Computed values

We ran DFT-PBEsol on rhombohedral GaNiSrZn (R3m) (on the lattice of SrAgZnGa) (remark: without LO-TO splitting) and found that its highest-frequency Γ mode without LO–TO splitting is 178 cm^-1.
We ran DFT-PBEsol on tetragonal AsCa₄OP (I4mm) (remark: without LO-TO splitting) and found that its highest-frequency Γ mode without LO–TO splitting is 442 cm^-1.
When orthorhombic PdPtTa₂ (Amm2) is calculated with MACE-MPA-0 (machine-learned potential), the E_form is -0.39 eV per atom.
When monoclinic AlGaS₃ (Cc) (+1.5% uniaxial strain along [001]) is calculated with r²SCAN+D3(BJ)-ATM, the atomic volume is 21.7 A^3/atom.
When orthorhombic BTa (Cmcm) (+1.5% uniaxial strain along [001], other dimensions held) is calculated with mTASK, the calculated band gap is 0.00 eV. Measurements on unstrained BTa (Cmcm) find a band gap of 0 eV (a metal, no gap).
When Y4CSeS2 (P2/m) is calculated with HISS, the calculated band gap is 0.00 eV.
When rhombohedral CGaNb₂ (R-3m) is calculated with DFT-PBEsol, the atomic volume is 14.3 A^3/atom.
We ran WC on tetragonal Ge₂HgNiY (I-4m2) (+2.25% biaxial strain in the (001) plane) and found that its lowest optical phonon frequency at Γ (imaginary shown as negative) is -47.93 cm^-1.
We ran hybrid DFT (HSE06) on wurtzite-stannite CdCu₂S₄Si and found that its calculated Eg^dir is 2.345 eV. In experiments on it, the band gap is 2.45 eV (orthorhombic).
When monoclinic C₄SiTa₂Ti (P2/m) is calculated with DFT (r2SCAN), the atomic volume is 10.2 A^3/atom.
We ran r²SCAN+D3(BJ) on monoclinic BrSbSe (P2₁/m) and found that its atomic volume is 30.8 A^3/atom.
We ran r²SCAN+D3(BJ) on triclinic Br₅CdClRbY (P1) (-1% uniaxial strain along [001]) and found that its average high-frequency dielectric constant is 2.884 and its zero-frequency electronic refractive index (directional average) is 1.698.
When tetragonal ordered Sn₀.₁Si₀.₉ (I-4) is calculated with PET-OMAD-S (machine-learned potential), the atomic volume is 21.2 A^3/atom.
We ran DD-r²SCANH on wakefieldite (O₄VY) (-4.5% biaxial strain in the (001) plane) and found that its calculated band gap is 5.45 eV. Experiment gives unstrained O4VY (I41/amd) an optical gap of 3.7 eV (powder, 295 K, inflection point of the photoluminescence excitation edge).
When rhombohedral ordered GeS₀.₂₅Se₀.₂₅Te₀.₅ (R3m) is calculated with DFT-PBEsol, the lowest optical phonon frequency at Γ (imaginary shown as negative) is 46.08 cm^-1.
When GaAl3N4 (R3m) (+1% biaxial strain in the (0001) plane) is calculated with DFT (r2SCAN), the a is 3.144 Å, the unit cell dimension c is 30.40 Å, the crystallographic density Dx is 3.958 g/cc, the ⟨dNN⟩ is 1.899 Å, the min. Ga–1NN distance is 1.939 Å and the longest Ga bond length in the first coordination shell is 1.963 Å.
We ran DFT (r2SCAN) on cubic CoGaHfRu (F-43m) and found that its near-Fermi-level density of states (DOS, window half-width ≈ 0.2 eV) is 0.109 states/eV per atom.
When orthorhombic ordered Sn₀.₇₅Si₀.₂₅O₂ (Immm) is calculated with DFT-PBEsol, the average electron effective mass is 0.22 m_0.
We ran DFT (r2SCAN) on monoclinic ordered AuAlS₀.₅Se₁.₅ (C2) and found that its atomic volume is 23.6 A^3/atom.
We ran DFT-PBEsol on orthorhombic CaCoLaRh (Amm2) and found that its near-Fermi-level density of states (DOS, window half-width ≈ 0.2 eV) is 0.816 states/eV per atom, its average Fermi velocity is 2.023 10⁵ m/s, its DOS spin polarization near EF is -34.79 % and its highest spin magnetic moment among all atomic sites is 0.724 μ_B.
We ran HSE06+D3(BJ) on HfPtS4 (P-3m1) (on the lattice of HfZrS4) and found that its calculated band gap is 1.76 eV.
We ran hybrid DFT (HSE06) on orthorhombic BaBr₂O₄ (Ccce) and found that its calculated band gap is 3.25 eV.
We ran TASK on monoclinic ordered LaSn₀.₂₅Ge₀.₇₅ (Cm) (-2% biaxial strain in the (010) plane) and found that its near-Fermi-level density of states (DOS, window half-width ≈ 0.2 eV) is 0.725 states/eV per atom.
We ran BEEF-vdW on hexagonal Fe₃Ge₂Sn (P6/mmm) (-1.5% uniaxial strain along [11-20]) and found that its calculated band gap is 0.00 eV.
We ran DFT (r2SCAN) on YAuOSe (P4/nmm) (remark: doubtful) and found that its hole conductivity effective mass (directional harmonic mean) is 0.441 m_0.
We ran DFT-PBEsol on monoclinic MoZr₂ (C2/m) and found that its calculated band gap is 0.00 eV.
When trigonal BaMoO₆P (P312) is calculated with rMS-RPBEl (remark: not the ground state), the average electron effective mass is 1.15 m_0.
When monoclinic GeInS₃ (C2/m) (-2% biaxial strain in the (001) plane) is calculated with r²SCAN+D3(BJ), the a is 12.09 Å, the b is 3.555 Å, the crystallographic density Dx is 4.222 g/cc, the ⟨dNN⟩ is 2.301 Å and the longest S bond length in the first coordination shell is 2.250 Å.
When tetragonal SZr (P4/nmm) is calculated with DFT (r2SCAN) (remark: doubtful), the average Fermi velocity is 4.747 10⁵ m/s.
We ran RS-DDH+SOC on CaBiS2Br (C2/m) and found that its calculated Eg^dir is 2.684 eV.
When monoclinic TaTiW₂ (C2/m) is calculated with SevenNet-l3i5 (machine-learned potential), the lowest optical phonon frequency at Γ (imaginary shown as negative) is 84.05 cm^-1.
We ran DFT (r2SCAN) on Mg2SeTe (R3m) (-2.4% biaxial strain in the (0001) plane) and found that its a is 4.274 Å, its unit cell dimension c is 21.91 Å, its crystallographic density Dx is 3.667 g/cc, its ⟨dNN⟩ is 2.613 Å, its min. Te–1NN distance is 2.720 Å and its longest Te bond length in the first coordination shell is 2.782 Å.